With PBEsol+SOC, we obtain for Au2In3Sn [R3m] a theoretical energy band gap of 0.0 eV.
Calculations on CsNa2Bi [Pmmn] with r2SCAN+rVV10 yield a theoretical energy band gap of 0.4 eV.
Calculations on WReS3Te [P3m1] (+3.38% shear strain between [0001] and [1-100]) with r2SCAN+rVV10 yield a theoretical energy band gap of 0.0 eV.
With HSEsol+SOC, we obtain for orthorhombic PbAl₂SnO₆ [Amm2] a theoretical energy band gap of 2.6 eV.
Calculations on monoclinic RbK₂TlBr₄ [P2/m] (+3.6% biaxial strain parallel to (001)) with GLLB-SC yield a theoretical energy band gap of 6.5 eV.
With DD-PBE0, we obtain for trigonal Al₂PAs [P3m1] a theoretical energy band gap of 2.3 eV.
Calculations on HgZn3O4 [P-4m2] with DFT (PBEsol) yield a theoretical energy band gap of 0.0 eV.
With HISS+SOC, we obtain for TiZrSeTe3 [P3m1] (on the lattice of TiMoSeTe3) a theoretical energy band gap of 0.0 eV.
With TASK, we obtain for GaCl3 [P-1] (at 3 GPa) a theoretical energy band gap of 5.1 eV.
With HISS, we obtain for LaYAg2 [Amm2] a theoretical energy band gap of 0.0 eV.
With r2SCAN meta-GGA, we obtain for trigonal KNaZn₂Sb₂ [P3̄m1] a theoretical energy band gap of 1.0 eV.
Calculations on hexagonal iridium trioxide [P6₃22] with HSE06 hybrid DFT yield a theoretical energy band gap of 0.0 eV.
Calculations on SrTiF5 [C2/c] (at 4.5 GPa) with DFT (PBEsol) yield a theoretical energy band gap of 0.3 eV.
Calculations on cubic ScRhZn₄ [F4̄3m] with DFT-LDA yield a theoretical energy band gap of 0.4 eV.
With PBE0, we obtain for tetragonal Fr₂PI₅ [I4mm] a theoretical energy band gap of 3.3 eV.
In the lab, unstrained LiCu3TiTe4 (P-43m) shows a band gap of 1.34 eV (powder, diffuse reflectance). With HLE16, we obtain for cubic LiCu₃TiTe₄ [P4̄3m] (+1.5% biaxial strain parallel to (111)) a theoretical energy band gap of 1.1 eV.
Calculations on In3Al2Sb5 [I-4m2] with HSE06 hybrid DFT yield a theoretical energy band gap of 1.0 eV.
Calculations on InAlPAs [P3m1] with HSE06 hybrid DFT yield a theoretical energy band gap of 2.0 eV.
With r2SCAN+rVV10, we obtain for cubic SrLa₂O₄ [Fd3̄m] a theoretical energy band gap of 4.2 eV.
Measurements on Ag2CdSiS4 (Pmn21) find a band gap of 2.56 eV (powder, diffuse reflectance). Calculations on orthorhombic Ag₂CdSiS₄ [Pmn2₁] with r2SCAN meta-GGA yield a theoretical energy band gap of 1.5 eV.
Calculations on orthorhombic KHg₂InSe₄ [I222] with RS-DDH yield a theoretical energy band gap of 2.4 eV.
With optB88-vdW, we obtain for rhombohedral CaAl₂Sb₂ [R3̄m] (using the CaAl₂As₂ cell parameters) a theoretical energy band gap of 0.0 eV.
With HSE06 hybrid DFT, we obtain for tetragonal HfIrCu₂ [P4/mmm] a theoretical energy band gap of 0.0 eV.
Calculations on K2AgSbO4 [I-4] (+2% biaxial strain in the (001) plane, other dimensions held) with HSE06 hybrid DFT yield a theoretical energy band gap of 2.6 eV.